Calculated properties

When tetragonal ZrSn2GeO8 [No. 82] is calculated with HSE06@PBE, the theoretical electronic band gap is 3.9 eV.

When Cr6CdGe [Pm-3] is calculated with PBE, the theoretical electronic band gap is 0.0 eV.

We ran HSE06 on trigonal Pb3S2Se [No. 164] and found that its theoretical electronic band gap is 0.7 eV.

When a two-dimensional crystal of orthorhombic ordered Sn0.5Ge0.5Se [No. 26] (3 layers) is calculated with rev-vdW-DF2, the theoretical electronic band gap is 0.5 eV.

We ran HSE06 on monoclinic ordered Ge0.2Si0.8C [No. 8] and found that its theoretical electronic band gap is 2.3 eV.

Experiment gives bulk NaCl (Fm-3m) a band gap of 8.5 eV. When a (001) slab of NaCl (8.4 Å film) is calculated with r²SCAN, the theoretical electronic band gap is 5.9 eV.

Experiment gives GaAlO3 (alloy, R-3c) a band gap of 6.45 eV (film, XPS energy-loss onset). We ran HSE06@PBE on the (11-20) surface of GaAlO3 [R3m] (10.8 Å film) and found that its theoretical electronic band gap is 4.0 eV.

Measurements on bulk In0.5Ga0.5P (CuPt-ordered, R3m) find a band gap of 1.85 eV (298 K, ordered alloy, smallest gap observed). We ran HSE06@PBE on a (11-20) slab of CuPt-type In0.5Ga0.5P (10.0 Å film) and found that its theoretical electronic band gap is 1.7 eV.

As measured, bulk Au (Fm-3m) has a band gap of 0 eV (a metal, no gap). We ran PBE on a (001) slab of body-centered cubic Au (11.6 Å film) and found that its theoretical electronic band gap is 0.0 eV.

We ran LDA on a two-dimensional crystal of rhombohedral BiSbSTe2 [No. 160] (1 layer) and found that its theoretical electronic band gap is 1.1 eV.

We ran LDA on orthorhombic ordered Sn0.125Si0.375Ge0.5 [No. 42] (remark: doubtful: the gap is so narrow that the bands may be crossed or inverted) and found that its theoretical electronic band gap is 0.1 eV.

We ran SCAN on trigonal Ta4NbVC2N4 [No. 156] and found that its theoretical electronic band gap is 0.0 eV.